| formula | symmetry | system | expt. | method | theoretical electronic band gap [eV] |
|---|---|---|---|---|---|
| AlIn2P3 | Imm2 | - | - | HSE06 hybrid DFT | 2.14 |
| SiTeS | P-1 | - | - | HSE06 hybrid DFT | 2.46 |
| Cs2Te3 | Cmc21 | - | - | HSEsol | 1.17 |
| RaY2F8 | C2/m | - | - | DD-RSH-CAM with spin-orbit coupling | 12.84 |
| tetragonal strontium tungstate | - | - | - | HSE06 hybrid DFT | 6.05 |
| ordered Mg0.25Zn0.75O | Pmn21 | - | Mg0.25Zn0.75O (alloy, P63mc): band gap = 3.83 eV (film, optical absorption) | DD-r2SCANH with spin-orbit coupling | 4.37 |
| indium monoselenide | P63mc | - | InSe (R3m): band gap = 1.35 eV (at an unstated temperature, from exciton peaks in transmission) | HSE06 hybrid DFT | 1.17 |
| Sn2Ca3O7 | Cmc21 | - | - | HSE06 hybrid DFT | 4.45 |
| Sn3PbO8 | P3221 | start: HSE06 | - | G0W0@HSE06 with spin-orbit coupling | 3.59 |
| CuGaGeTe4 | I-4 | - | - | HSE06 hybrid DFT | 0.79 |
| Ba3B2S6 | C2/c | - | - | HSE06 hybrid DFT | 3.11 |
| ZnNi6Mn | Fm-3m | - | - | r2SCAN meta-GGA | 0.00 |
| wurtzstannite CZTS | - | - | - | HSE06 hybrid DFT | 1.22 |
| BiInS2 | P21/m | - | - | HSE06 with spin-orbit coupling | 0.00 |
| WZr3N6 | Cmc21 | - | - | DD-RSH-CAM with spin-orbit coupling | 2.66 |
| CsSrSiO4H | P21 | - | - | r2SCANh | 5.38 |
| barium metavanadate | C222 | - | - | DD-RSH-CAM with spin-orbit coupling | 6.23 |
| CuLaTe2 | P3m1 | - | - | DD-r2SCANH with spin-orbit coupling | 1.28 |
| Zr7N8 | P-1 | - | - | r2SCAN meta-GGA | 0.00 |
| Cd3Te2S | Cmc21 | - | - | HSE06 hybrid DFT | 1.75 |
| Sc2SnTe4 | C2/m | - | - | HSE06 hybrid DFT | 1.24 |
| In3SbSe6 | C2/m | - | - | DD-r2SCANH with spin-orbit coupling | 1.22 |
| C2SF13As | P21/c | - | - | HSE06+D3 | 6.46 |
| BeAg2GeO4 | Pc | - | - | r2SCAN meta-GGA | 1.18 |